Calculated properties

1. ZnCdTe2 (P-4m2), +3.6% biaxial strain in the (001) plane: LDA lowest optical phonon at the zone centre (negative if imaginary) 47.11 cm⁻¹
2. Sr2ZrTiO6 (P4/mmm), P4/mmm order with 67% unlike pairs: PET-OMat-S+D3(BJ) (machine-learned potential) energy relative to the Fm-3m order 13.37 meV/atom
3. VTaO5 (#11): PBEsol hole mass (harmonic mean over directions) 2.499 m_e
4. Ag5PS4Cl2 (#38), +0.8% (010) biaxial strain: PET-OMat-S (machine-learned potential) volume 22 Å³/atom; vs experiment: unstrained Ag5PS4Cl2 (Amm2): volume 21.53 Å³/atom (diffraction)
5. NbAlO4 (#51): MACE-MPA-0 (machine-learned potential) formation energy -2.8 eV/atom
6. ordered PbZr0.5Ti0.5O3 (#160), biaxially strained by +1.6% in the (0001) plane, cell otherwise fixed: CHGNet 0.3.0 (machine-learned potential) energy relative to the unstrained cell 5.617 meV/atom, mean in-plane stress, positive in tension 3.978 GPa
7. BiFeSr2O6 (#123): LDA+U density of states within about 0.2 eV of the Fermi level 0.087 states/eV per atom, spin polarisation near the Fermi level 40.67 %, largest spin moment on one atom 4.053 μB
8. PbNiCu2 (#225): PBEsol (remark: without LO-TO splitting) highest zone-center phonon frequency 176 cm-1
9. ordered Cd0.25Zn0.75S0.5Se0.5 (#156): WC hole mass (harmonic mean over directions) 0.318 m_e
10. PtNa2 (#194), +1.5% (10-10) biaxial strain: PBE (remark: without LO-TO splitting) highest zone-center phonon frequency 217 cm-1
11. CoLiCsF4 (#123), P = 1.5 GPa: r2SCAN+rVV10 net magnetic moment 0.0 μB/atom
12. B5N3P2 (#160): PET-MAD-S 1.6 (machine-learned potential) bulk modulus 239 GPa
13. Al4Te2SeS (P3m1), at 0.5 GPa: PBE+D3(BJ) volume 26 Å³/atom
14. NbVTa2O10 (#38), P = 10 GPa: MS2 (remark: doubtful) hole mass (harmonic mean over directions) 1.385 m_e
15. Zn2MgO3 (#36): LDA volume 11 Å³/atom
16. BiSbSeTe2, sheet: r²SCAN electron affinity 4.4 eV
17. Al12MoTaTi2 (#123), +3% shear deformation between [110] and [001]: r²SCAN mean distance to the nearest neighbour 2.686 Å, shortest distance from Ta to its first shell of neighbours 2.692 Å, longest distance from Ta to its first shell of neighbours 2.899 Å
18. CsCrS2 (R-3m): PBEsol density 4.706 g/cm³, mean distance to the nearest neighbour 2.658 Å, lattice constant a 3.674 Å, lattice constant c 22.55 Å, mean distance from the Cs site to its 6 nearest neighbours 3.327 Å
19. VScPb2O6 (#38): LDA+U hole mass (harmonic mean over directions) 0.488 m_e
20. ordered Ge0.25Si0.75C (#25): rev-vdW-DF2 formation energy 0.5 eV/atom
21. Fe2BiScO6 (#146): PET-OMat-S (machine-learned potential) (remark: without LO-TO splitting) highest zone-center phonon frequency 608 cm-1
22. GeSi2O6 (C222), -1.5% uniaxial strain along [001]: HSE06@PBE theoretical smallest direct gap 6.813 eV
23. ordered PbHf0.5Ti0.5O3 (#99): SevenNet-0 (machine-learned potential) bulk modulus 100 GPa
24. 2H-SnS2, +1.2% (0001) biaxial strain: PBE+D3(BJ) energy relative to the unstrained cell 2.784 meV/atom, mean in-plane stress, positive in tension 1.675 GPa